Simulation summary

compound	space group	case	experiment	method	remark	result
In₂AlAs₃	P3m1, No. 156	-	-	DFT (r2SCAN)	without LO-TO splitting	highest phonon wavenumber at q = 0 (without LO–TO splitting) 367 cm-1
VBrCl	Cm, No. 8	uniaxially strained by +1% along [100]	-	PBE+D3(BJ)	-	length of lattice vector a 6.107 Å; b lattice parameter 3.671 Å; unit-cell parameter c 5.990 Å; mass per unit volume 4.115 g/cm^3; nearest-neighbor distance averaged over all atoms 2.516 Å; distance from bromine to the closest atom in its first coordination shell 2.587 Å
rutile FeF2	P42/mnm	-0.5% uniaxial strain along [001]	unstrained FeF2 (rutile, P42/mnm): ordered moment 3.93 μB (single crystal, for Fe, high-energy nonresonant magnetic x-ray diffraction)	r2SCAN0	-	calculated lowest direct band-gap energy E_dir 4.871 eV; largest local spin magnetic moment μ_spin 3.760 μ_B
hafnium monosilicide (HfSi)	Fm3̄m, No. 225	-	-	DFT (r2SCAN)	-	DOS(EF) 0.239 states/eV per atom
RuNi₃Ge₂Si₂	Pm, No. 6	-	-	DFT-PBE	-	volume per atom 13.4 A^3/atom
Ti₂AlN	P6₃/mmc, No. 194	(101̄0) in-plane biaxial strain of -1%	unstrained Ti2AlN (211 MAX phase, P63/mmc): density 4.25 g/cm³; unstrained Ti2AlN (H phase, P63/mmc): a = 2.989, c = 13.614 Å (298 K)	DFT-PBEsol	-	unit-cell parameter c 13.39 Å; mass per unit volume 4.475 g/cm^3; nearest-neighbor distance averaged over all atoms 2.236 Å; distance from nitrogen to the closest atom in its first coordination shell 2.052 Å; largest N–ligand distance in the first coordination shell 2.064 Å; out-of-plane strain normal to (101̄0) 0.529 %
Ba₃LaAs₂	Immm, No. 71	-	-	DFT-PBEsol	-	N(E) within ~0.2 eV of EF 0.845 states/eV per atom; G_VRH 17.48 GPa; E_Hill 44.70 GPa
AlBN₂	P3m1, No. 156	(0001) in-plane biaxial strain of +4.5%	-	DFT-PBE	-	calculated band gap 4.07 eV
Al₂NP	R3m, No. 160	(0001) in-plane biaxial strain of -2.4%	-	PET-OMat-S+D3(BJ) (machine-learned potential)	without LO-TO splitting	highest phonon wavenumber at q = 0 (without LO–TO splitting) 661 cm-1
A-type lutetium(III) oxide	-	-	Lu2O3 (I213): volume 13.94 Å³/atom (diffraction)	DFT-PBE	-	volume per atom 13.1 A^3/atom
gallium monosulfide (GaS)	P6₃mc, No. 186	-	GaS (P63/mmc): formation enthalpy -46.4 kcal/mol (298 K, combustion calorimetry)	PBE+D3	doubtful: it includes the strain energy of another functional's geometry	E_form -0.72 eV/atom
Mo₂RuCuAl₈	Pmm2, No. 25	(001) in-plane biaxial strain of -2%	-	DFT-PBE	-	N(E) within ~0.4 eV of EF 0.464 states/eV per atom